MS2 predicts that a rock-salt SnTe(110) slab (thickness t = 6.8 Å) has a work function of 4.41 eV. In experiments on SnTe (Fm-3m), the work function is 5.1 eV (8e+20 carriers per cm³, p-type, from Al-Al2O3-SnTe junction, tunnelling). DFT-PBEsol gives the (101) surface of RhPb2 (I4/mcm) (11.0 Å film) a work function of 4.08 eV. DFT-PBEsol predicts that the (001) surface of rutile VO2 (P42/mnm) (4.1 Å film) has a work function of 4.62 eV. Measurements on VO2 (P21/c) find a work function of 4.81 eV. DFT (LDA) predicts that substitutional Bi on the W site (BiW) (site 1 of 2) in a sheet of tungsten molybdenum sulfide (W2MoS6) (16.7% Bi substitution) has a work function of 5.71 eV. DFT-PBEsol predicts that a Ge2PbSi(11-20) slab (R3m) (thickness t = 6.2 Å) has a work function of 4.71 eV. DFT-PBE gives a B2 CoFe(110) slab (thickness t = 8.0 Å) a work function of 4.85 eV. vdW-DF gives the (001) surface of HfGe2 (Cmcm) (7.5 Å film) a work function of 4.04 eV. DFT-r2SCAN predicts that a sheet of 2H-TaS2 (P63/mmc) (3 layers) has a work function of 6.09 eV. Experiment gives TaS2 (P63/mmc) a work function of 5.6 eV. DFT-r2SCAN gives the (110) surface of LiPd2Sn (Fm-3m) (6.6 Å film) a work function of 4.13 eV. vdW-DF-cx predicts that a film with its surfaces parallel to the (0001) planes of Ru (ca. 8 Å thick, outermost ruthenium exchanged for iron) has a work function of 4.62 eV. DFT-PBE gives the (11-20) face of potassium sodium germanide (KNaGe7) (P3m1) (thickness t = 6.3 Å) a work function of 2.60 eV. DFT-r2SCAN gives Sn substituting for Sb (site 1 of 2) in a sheet of Bi2Sb4Se3Te6 (25% Sn) a work function of 5.06 eV. PBE+D3(BJ) gives an atomically thin sheet of zirconium tin selenide (ZrSnSe4) (P2/m) (2 layers thick) a work function of 5.84 eV. DFT-PBEsol predicts that an ordered Ta0.5Nb0.5C(110) slab (P4/mmm) (thickness t = 8.9 Å) has a work function of 3.66 eV. DFT-r2SCAN predicts that a beta-Sn(001) slab (I4_1/amd) (thickness t = 4.0 Å) (remark: doubtful) has a work function of 4.66 eV. Measurements on Sn (I41/amd) find a work function of 4.5 eV. DFT-PBE predicts that the (11-20) face of copper aluminum telluride (CuAlTe2) (R-3m) (thickness t = 6.0 Å) has a work function of 4.49 eV.